MoVS4 (#187), neutral Va_{S} defect (next to 3 V), relative to the pure elements, supercell of 24 atoms by SevenNet-l3i5 (machine-learned potential) (remark: doubtful: it includes the strain energy of another functional's geometry) → defect formation energy 1.66 eV
RbFeCl3 (#194), (10-10) surface plane, 12.2 Å thick by LDA → computed band gap 0.00 eV
ordered Ge0.5Si0.5O2 (#4) by PBE → atomic volume 15.5 Å³/atom
VCo2Sn (Fm-3m), (110) surface, 6.3 Å film by PBEsol → γ_surf 1.77 J/m^2
HfTi2N3 (P-3m1), (10-10) surface, 10.6 Å film by PBEsol → electronic DOS in a window of about ±0.2 eV centered on the Fermi energy 0.461 states/eV per atom
NbGe2 (I4/mmm) by r²SCAN → electronic DOS in a window of about ±0.2 eV centered on the Fermi energy 0.283 states/eV per atom, mean Fermi speed 7.581 10⁵ m/s
4H-silicon carbide, N_{C} defect (site 2 of 2), (0001)-oriented, in-plane biaxial strain of -1%, 1 of 16 sites doped by PBE0 (remark: doubtful) → total magnetization of the cell 0.500 μ_B, maximum atom-resolved spin moment 0.007 μ_B
anatase (titania), (110) surface plane, 5.3 Å thick by PBEsol+U → computed direct band gap 3.042 eV [measured: bulk TiO2 (anatase, I41/amd): smallest direct gap 3.98 eV (experiment quoted from earlier work)]